## LaSnC in P4/nmm, tetragonal
DFT (PBEsol) results
remark: without LO-TO splitting
ω_max(Γ): 491 cm⁻¹

## SnBr2 in C2/m, monoclinic
mBEEF results
calculated energy gap: 2.28 eV
experimental value: SnBr2 (Pnma): band gap 3.4 eV

## LiMgGaO3 in Imm2
DFT-LDA results
volume per atom: 8.7 Å³ per atom

## Mg2Zn3S3Se2 in R3m, on the lattice of Cd2Zn3S3Se2
r2SCAN+D3(BJ) results
calculated energy gap: 2.01 eV

## SrCO3 in R3m, rhombohedral, +1% uniaxial strain parallel to [1-100]
r2SCAN+D3(BJ)-ATM results
calculated minimum vertical band gap: 5.409 eV

## CaAg2GeS4 in I222, orthorhombic
r2SCAN+D3(BJ) results
lowest optical phonon frequency at Γ (imaginary shown as negative): 48.38 cm⁻¹

## Hf4S3Se2Te3 in P3m1
SCAN+rVV10 results
calculated energy gap: 0.00 eV

## KAuCl2 in C2/m
DFT (PBEsol) results
calculated energy gap: 3.57 eV

## Ba2CdS3 in Immm, orthorhombic
MACE-MPA-0 (machine-learned potential) results
formation energy from the elements: -1.48 eV atom⁻¹

## rock-salt ZrN in Fm-3m, cubic
r2SCAN+D3(BJ) results
volume per atom: 11.9 Å³ per atom
experimental value: volume 11.99 Å³/atom (diffraction)

## AcAgOSe in P4/nmm, tetragonal
TM results
volume per atom: 20.6 Å³ per atom

## TlSiTe3 in P-31m, trigonal
r2SCAN+SOC results
DOS near EF (about ±0.2 eV): 0.283 states/eV per atom